First-principles data

Compound & Space group & Case & Theory & Remark & Bulk modulus B [GPa] & experiment \\
\hline
PdNiSi2 & Pmn21 & - & DFT-PBEsol & - & 171 & - \\
In5P4As & Cm & - & PET-OMAD-S (machine-learned potential) & - & 63 & - \\
Cs$_{2}$SnCl$_{3}$I$_{3}$ & R3m & - & SevenNet-l3i5+D3(BJ) (machine-learned potential) & - & 12 & - \\
GaAl$_{2}$As$_{3}$ & Imm2 & - & DFT-PBEsol & - & 71 & - \\
Ag5In4Sn & Cm & - & PET-OMat-S (machine-learned potential) & doubtful: it relaxed to a cell whose proportions differ from the given one's by over 8% & 52 & - \\
cubic strontium zirconium trioxide & Pm$\bar{3}$m & - & RPBE & - & 143 & SrZrO3 (Pnma): bulk modulus = 157 GPa (powder, quoted from McKnight et al. and Knight and Bull) \\
Pb3STe2 & I4/mmm & - & MACE-MPA-0 (machine-learned potential) & - & 38 & - \\
galena (lead monosulfide) & Fm$\bar{3}$m & started as rocksalt & DFT-PBEsol & - & 60 & bulk modulus = 62 GPa (cubic, 293 K, polycrystal average from single-crystal data) \\
Ta$_{3}$SbO$_{10}$ & Pm & - & PET-OMAD-S+D3(BJ) (machine-learned potential) & - & 204 & - \\
ordered InP$_{0.5}$As$_{0.5}$ & P$\bar{4}$m2 & - & MACE-MPA-0 (machine-learned potential) & - & 61 & - \\
CdZn$_{4}$SSe$_{4}$ & R3m & - & Stillinger-Weber (force field) & - & 67 & - \\
IrTe2 & Pnnm & - & PET-OMat-S (machine-learned potential) & - & 97 & IrTe2 (P-3m1): bulk modulus = 132 GPa \\
InGaSSe & P-6m2 & - & SevenNet-l3i5+D3(BJ) (machine-learned potential) & - & 35 & - \\
zinc blende cadmium(II) selenide & F$\bar{4}$3m & - & DFT-PBEsol & - & 52 & CdSe (P63mc): bulk modulus = 53.2 GPa (ultrasonics) \\
TaNb$_{2}$CuAl$_{7}$ & Cm & - & PET-OMAD-S (machine-learned potential) & - & 128 & - \\
ordered AlP$_{0.25}$As$_{0.75}$ & Cc & - & GFN1-xTB (tight binding) & - & 68 & - \\
TiMoN$_{2}$ & P$\bar{6}$m2 & - & PET-MAD-S 1.6 (machine-learned potential) & - & 305 & - \\
face-centered cubic cobalt metal & - & - & optB86b-vdW & - & 228 & bulk modulus = 187 GPa (fcc) \\
zirconium trisulphide & P2$_{1}$/m & - & PBE+D3(BJ) & - & 43 & - \\
SnSi$_{3}$C$_{2}$Ge$_{2}$ & Pm & - & PET-MAD-S 1.6 (machine-learned potential) & - & 109 & - \\
CGeSi4 & P3m1 & - & PET-MAD-S 1.6 (machine-learned potential) & - & 105 & - \\
ordered Ta$_{0.5}$Nb$_{0.5}$C & P4/mmm & - & DFT-PBEsol & - & 334 & - \\
rock-salt YBi & Fm-3m & - & AM05 & - & 61 & - \\
GaSc4N5 & R3m & - & PET-OMat-S (machine-learned potential) & - & 139 & - \\